Calculated properties

## V5Si3 (I4/mcm)
revPBE+D3 results
spin moment of V: 0.00 μB

## zircon-type YAsO4 (#141), structure from r2SCAN relaxation
G0W0 and the Bethe-Salpeter equation, for the lowest exciton, which may be dark or indirect results
calculated optical gap: 6.43 eV

## Nd3Ni13B2 (#191)
AM05 results
lattice constant a: 4.950 Å
lattice constant c: 10.801 Å
measured: a = 5.026, c = 10.959 Å (298 K)

## Pt2B (#194)
DFT-LDA results
net moment: 0.0 μB/atom

## chalcopyrite CdSnAs2
LAK results
isotropic shear modulus: 26.2 GPa
isotropic Young's modulus: 66.7 GPa
isotropic Poisson's ratio: 0.274
elastic constant C11: 73.7 GPa
elastic constant C12: 37.0 GPa
elastic constant C13: 37.8 GPa
measured: Young's modulus = 75.3 GPa

## RhSn2 (#140)
OFR2 results
energy of formation: -0.4 eV/atom

## Sr2Si5N8 (#31), structure from r2SCAN relaxation
QSGW with the vertex results
calculated least direct gap: 5.86 eV
measured: band gap = 4.68 eV (orthorhombic, powder, diffuse reflection spectroscopy)

## full-Heusler Ru2TiSn
r2SCAN meta-GGA results
volume: 15 Å³/atom

## chalcopyrite CdGeP2
PBE0 results
remark: of the electrons alone, at long wavelengths
refractive index: 3.09
birefringence: 0.0116
measured: refractive index = 3.15 (chalcopyrite, at 10600 nm), size of the birefringence = 0.0551 (at 850 nm, optically positive, prism)

## PtAs2 (#205), structure from r2SCAN relaxation
LC-ωPBE results
calculated least direct gap: 5.35 eV

## Cs2HgSn3S8 (P212121)
HSE06+D3 results
volume: 29 Å³/atom
measured: volume = 30.25 Å³/atom (293 K, diffraction)

## CoFe2O4 (Imma)
DFT (PBE) results
bulk modulus: 171 GPa
measured: CoFe2O4 (inverse spinel, Fd-3m): bulk modulus = 179.4 GPa (298 K, reciprocal of measured compressibility)

## cubic perovskite CsSnCl3, r2SCAN+rVV10 optimized structure
an optimally tuned hybrid with spin-orbit coupling results
calculated band gap: 1.2 eV
measured: band gap = 2.83 eV (cubic perovskite, powder, 300 K, UV-visible diffuse reflectance)

## GaMo4S8 (#216)
DFT-LDA results
spin moment of Mo: 0.13 μB

## Fe2MnSi (Fm-3m)
vdW-DF3-opt2 results
spin moment of Fe: 0.52 μB
spin moment of Mn: 2.43 μB
measured: ordered moment = 2.3 μB (L2_1 full Heusler, for Mn, neutron diffraction)

## Pd2ZrSn (#225)
MS2 results
volume: 18 Å³/atom

## orthorhombic ZnGeN2 (#33), structure from r2SCAN relaxation
G0W0@r²SCAN results
calculated band gap: 3.5 eV
measured: band gap = 3.4 eV (vapor-liquid-solid grown, photoluminescence)

## KH3Se2O6 (#60)
HSE06+D3 results
lattice constant a: 15.882 Å
lattice constant b: 6.182 Å
lattice constant c: 6.302 Å

## wurtzite-derived Zn2PN3
HSEsol results
volume: 10 Å³/atom

## layered perovskite Sr2RuO4 (I4/mmm)
HSEsol results
calculated least direct gap: 1.58 eV

## Ni3B (#62)
revTPSS results
volume: 9 Å³/atom
measured: volume = 9.48 Å³/atom (293 K, diffraction)

## LuCo3 (#166)
PBE+D3 results
net moment: 0.9 μB/atom

## wolframite-type MgWO4 (P2/c)
r²SCAN0 results
calculated least direct gap: 6.15 eV
measured: band gap = 4.06 eV (wolframite, monoclinic)

## Cu12Sb4S13 (#217)
r2SCAN meta-GGA results
energy of formation: -0.3 eV/atom
measured: formation enthalpy = -0.3323 eV/atom (powder, 298 K, EMF with a Cu+ solid electrolyte)

## monticellite (CaMgSiO4) (Pnma)
HSE06+D3 results
calculated least direct gap: 6.70 eV

## C14 HfMn2
revPBE+D3 results
net moment: 0.4 μB/atom

## KBO2 (#167)
vdW-DF3-opt2 results
volume: 14 Å³/atom
measured: volume = 14.37 Å³/atom (diffraction)

## Ruddlesden-Popper Ba3Zr2S7 (#136), r2SCAN+rVV10 optimized structure
G0W0@HSE06 results
calculated band gap: 2.0 eV
measured: band gap = 1.28 eV (single crystal, 295 K, photoluminescence peak)

## L12-ordered CoPt3
r2SCAN meta-GGA results
net moment: 0.8 μB/atom
measured: saturation moment per atom = 0.7 μB

## C14 CaMg2
PBE+D3 results
volume: 27 Å³/atom
measured: volume = 28.62 Å³/atom (diffraction)

## rocksalt TmTe, 4f electrons not frozen in the core
HSEsol results
volume: 32 Å³/atom
measured: volume = 27.67 Å³/atom (diffraction)

## UB4 (#127)
vdW-DF-cx results
lattice constant a: 7.007 Å
lattice constant c: 3.934 Å
measured: a = 7.08, c = 3.978 Å (ThB4 type, X-ray diffraction)